Simulation summary

compound	symmetry	system	functional	remark	calculated minimum direct band gap [eV]	lab value
TeMoO6	Amm2	at 6 GPa	DFT-r2SCAN	-	1.583	-
ordered Sn$_{0.5}$Si$_{0.5}$O$_2$	Cmmm, no. 65	-0.5% (001) biaxial strain	DFT (LDA)	-	2.499	-
Cs2Te3	Cmc21	-	DFT-r2SCAN	-	0.913	-
LaYGa$_2$O$_6$	P4/mmm, no. 123	pressure: 6 GPa	DFT-PBE	-	3.548	-
rutile SnO$_2$	-	ε_[001] = +1%, uniaxial	HSE06@PBE	-	2.652	unstrained SnO2 (P42/mnm): optical gap 3.63 eV (powder, diffuse reflectance)
PbCd$_2$S$_3$	Cc, no. 9	ε_[010] = -2.4%, uniaxial	HSE06@PBE	-	2.750	-
GeSi2O6	C222	-	HSE06@PBE	-	6.430	-
ordered MgSn$_{0.5}$Si$_{0.5}$O$_3$	R3, no. 146	-	PBE0	-	5.890	-
B4C4CuLi3	#10	+3% uniaxial strain along [001]	PBEsol0	-	1.475	-
LaYIn2O6	P3m1	-	DFT-HSE06	-	2.935	-
MgGa2GeN4	I-4	+0.75% biaxial strain in the (001) plane	HSE06@PBE	-	3.213	-
YTaO$_4$	P-4m2, no. 115	pressure: 1.5 GPa	rev-vdW-DF2	-	2.866	YTaO4 (C2/c) at ambient pressure: optical gap 5.0 eV (single crystal, absorption edge from Tauc plots of polarized transmittance)
Ag2InGaO4	P-6m2	-	HSE03	-	2.233	-
K$_2$SeBr$_6$	Fm-3m, no. 225	-	GW (G₀W₀@PBEsol)	-	3.238	-
GaAl$_2$N$_3$	Cm, no. 8	-3.6% strain along the [100] axis, no transverse cell relaxation	HSE06@PBE	-	4.679	GaAl2N3 (alloy, P63mc): band gap 4.87 eV (film, optical transmittance and reflectance)
CsCl-type CsBr	Pm-3m	at 1.5 GPa	DFT-PBE	-	4.727	CsBr (Pm-3m) at ambient pressure: band gap 7.3 eV
ordered Sn$_{0.25}$Ge$_{0.75}$O$_2$	Immm, no. 71	ε_[010] = +2.4%, uniaxial	HSE06@PBE	-	2.865	-
Pb2F2ClBr	P4mm	+3% uniaxial strain along [100]	DFT-HSE06	-	4.045	-
InAlSb2	R3m	at 1.5 GPa	HSE06@PBE	-	1.007	-
ordered GeTe$_{0.25}$Se$_{0.75}$	R3m, no. 160	ε_[0001] = +3.6%, uniaxial	rSCAN	-	0.202	-
AuBr	P4$_2$/ncm, no. 138	+1.6% (001) biaxial strain, out-of-plane dimension fixed	DFT (LDA)	-	1.423	-
ZnCd$_5$Se$_5$Te	Cm, no. 8	-	HSE06@PBE	-	1.245	-
Cs$_2$SiF$_6$	Fm-3m, no. 225	-	HSE06@PBE	-	9.383	-
MgCd3O4	P3m1	+1% uniaxial strain along [0001], other dimensions held	DFT (LDA)	doubtful: the gap is so narrow that the bands may be crossed or inverted	0.063	-